When titanium orthosilicate (C2) (+0.5% (001) biaxial strain) is calculated with WC, the volume is 20.7 Å³ per atom.

When intermetallic Cu2Al3 (P-3m1) (-1.6% (0001) biaxial strain) is calculated with PET-OMat-S (machine-learned potential), the volume is 14.5 Å³ per atom.

When sinoite (disilicon dinitride oxide) (-1% (001) biaxial strain) is calculated with DFT (LDA), the volume is 11.5 Å³ per atom. As measured, unstrained Si2N2O (Cmc21) has a volume of 11.82 Å³/atom (diffraction).

When the lead mercury telluride PbHgTe2 (R-3m) is calculated with DFT-PBEsol, the volume is 30.0 Å³ per atom.

When Zr3Si3N8 (P-6) is calculated with PET-MAD-S 1.6+D3(BJ) (machine-learned potential), the volume is 13.3 Å³ per atom.

We ran PET-OMat-S (machine-learned potential) on intermetallic PdFe2 (Fmmm) and found that its volume is 13.2 Å³ per atom.

We ran r²SCAN+rVV10 on the lead mercury selenide PbHgSe2 (P3m1) and found that its volume is 33.5 Å³ per atom.

We ran DFT-PBE on Ni2AsSb (P-6m2) (at 8 gigapascals) and found that its volume is 15.2 Å³ per atom.

When Hf2TiN3 (P-3m1) (-3% biaxial strain in the (0001) plane) is calculated with CHGNet 0.3.0 (machine-learned potential), the volume is 10.8 Å³ per atom.

When the vanadium tungsten silicide VW4Si10 (I4/mmm) (+1% (100) biaxial strain) is calculated with PET-OMAD-S (machine-learned potential), the volume is 13.4 Å³ per atom.

When the rubidium gold telluride RbAuTe2 (P6_3/mmc) is calculated with DFT-r2SCAN, the volume is 33.5 Å³ per atom.

When the copper cadmium tin oxide CuCdSnO3 (P4mm) is calculated with r²SCAN+D3(BJ), the volume is 13.0 Å³ per atom.

When Na2O (Pn-3m) is calculated with WC, the volume is 20.8 Å³ per atom. Experimentally, Na2O (Fm-3m) has a volume of 14.25 Å³/atom (diffraction).

When the iron cobalt nickel silicide Fe2Co6NiSi3 (I4/mmm) (uniaxially strained by -1% along [100]) is calculated with MACE-MPA-0 (machine-learned potential), the volume is 10.9 Å³ per atom.

When fluorite-type cobalt disilicide (Fm-3m) is calculated with optB88-vdW, the volume is 12.9 Å³ per atom. When it is measured, the volume is 12.87 Å³/atom (diffraction).

We ran DFT-r2SCAN on zinc blende gallium phosphide (F-43m) (uniaxially strained by -1% along [110]) and found that its volume is 20.1 Å³ per atom. In the lab, unstrained GaP (F-43m) shows a volume of 20.24 Å³/atom (diffraction).

When K2NiF4-type strontium orthostannate (I4/mmm) (-0.75% (001) biaxial strain) is calculated with rigid-ion Morse (force field), the volume is 14.9 Å³ per atom.

When PbSi2N4 (Cc) is calculated with PET-OMAD-S (machine-learned potential), the volume is 11.9 Å³ per atom.

We ran PET-OMAD-S (machine-learned potential) on HfTiGeSi3 (C2) and found that its volume is 15.3 Å³ per atom.

We ran DFT-PBEsol on GeSi3 (P2/m) (-2.4% (100) biaxial strain) and found that its volume is 19.9 Å³ per atom.

When the thallium yttrium sulfide TlYS2 (R-3m) is calculated with RPBE, the volume is 27.7 Å³ per atom.

We ran DFT-PBE on the cadmium zinc sulfide CdZn3S4 (Cm) (at 12 gigapascals) and found that its volume is 18.8 Å³ per atom.

When SiGe (Cm) (+3.6% biaxial strain in the (001) plane) is calculated with DFT-PBEsol, the volume is 22.5 Å³ per atom.

We ran EAM (force field) on hcp ruthenium (-1% (0001) biaxial strain) and found that its volume is 13.4 Å³ per atom. Measurements on unstrained Ru (P63/mmc) find a volume of 13.55 Å³/atom (diffraction).

We ran DFT-r2SCAN on the hafnium titanium nitride HfTiN2 (P-6m2) and found that its volume is 10.6 Å³ per atom.

When Hf5S6Se4 (P-3m1) (P-3m1-ordered, unlike-pair fraction 10%) is calculated with PBE+D3(BJ), the volume is 22.6 Å³ per atom.

When Ta4CN3 (Cmmm) is calculated with SevenNet-0 (machine-learned potential), the volume is 11.0 Å³ per atom.

We ran PET-OMat-S+D3(BJ) (machine-learned potential) on the magnesium zinc oxide MgZn3O4 (Cm) and found that its volume is 12.1 Å³ per atom.

When YSc2In2N5 (R-3m) (-0.5% biaxial strain in the (0001) plane) is calculated with MACE-MPA-0 (machine-learned potential), the volume is 12.6 Å³ per atom.

We ran DFT-r2SCAN on otavite (cadmium carbonate) and found that its volume is 11.5 Å³ per atom. When CdCO3 (R-3c) is measured, the volume is 11.39 Å³/atom (diffraction).

We ran MACE-MPA-0+D3(BJ) (machine-learned potential) on Al2Ga6Te3Se3S2 (Pm) and found that its volume is 25.8 Å³ per atom.

We ran DFT-PBE on V2Ni2Pb (Pmc21) and found that its volume is 14.8 Å³ per atom.